Task: estimate the r²SCAN+D3(BJ) result for ZrSnSSe3 in P3m1, no. 156 (+2.4% biaxial strain in (0001), no Poisson relaxation).
Answer: electron band mass 0.46 m0

Task: estimate the DFT (PBE) result for La2PN in P4/mmm.
Answer: bulk elastic modulus 81 GPa

Q: What does HSE03 give for 1T-HfSe2 in P-3m1, no. 164?
A: The calculated minimum vertical band gap is 2.034 eV.
When it is measured, the smallest direct gap is 2.02 eV (1T, reflectivity).

Q: What does PET-OMat-S (machine-learned potential) give for CuPt-ordered Ga2PAs (+1.5% biaxial strain in (11-20), no Poisson relaxation)?
A: The strain energy per atom is 5.080 meV/atom and the average in-plane stress (tensile positive) is 2.336 GPa.